Calculated properties

K1 La1 O4 Ti1 (I4mm, #107); r2SCAN+rVV10 (remark: doubtful: it includes the strain energy of another functional's geometry); E_form: -3.30 eV atom⁻¹
Ti2CoNi3Si6 (Amm2); RPBE; computed electronic band gap: 0.00 eV
portlandite CaH2O2, (0001)-plane biaxial strain: +4.5%, cell clamped out of plane; GW (G0W0@PBE); computed Eg (direct): 6.416 eV
Cr1 In1 Na2 O4 (C2/m, #12), +1.5% biaxial strain parallel to (001); PBE; max. atomic spin moment ms: 2.853 Bohr magnetons; strain energy Es: 3.100 meV/atom; mean in-plane stress (negative in compression): 3.022 GPa
zinc-blende titanium monocarbide (F-43m, #216); PET-OMat-S (machine-learned potential); longitudinal wave velocity of the polycrystalline aggregate: 7.772 km s⁻¹; S-wave velocity of the polycrystalline material: 3.669 km s⁻¹; Debye temperature from elastic constants: 519.2 K [experimental value: TiC (Fm-3m): longitudinal speed of sound = 10.03 km/s (298 K), transverse speed of sound = 6.1 km/s (ceramic, 96% dense, pulse-echo ultrasonic), Debye temperature = 935 K (single crystal, 295 K, from elastic constants, ultrasonic coherent pulse/cw velocities along [110])]
C4 Co1 Ni1 (R-3m, #166); PBEsol; atomic volume: 7.8 Å3/atom
ordered Sn0.1Si0.4Ge0.5 (R3m, #160), -1.5% biaxial strain parallel to (0001); PBE; density of states within about 0.2 eV of the Fermi energy: 0.076 states/eV per atom
tetragonal BTO; PBEsol; atomic volume: 12.7 Å3/atom [experimental value: volume = 12.86 Å³/atom (diffraction)]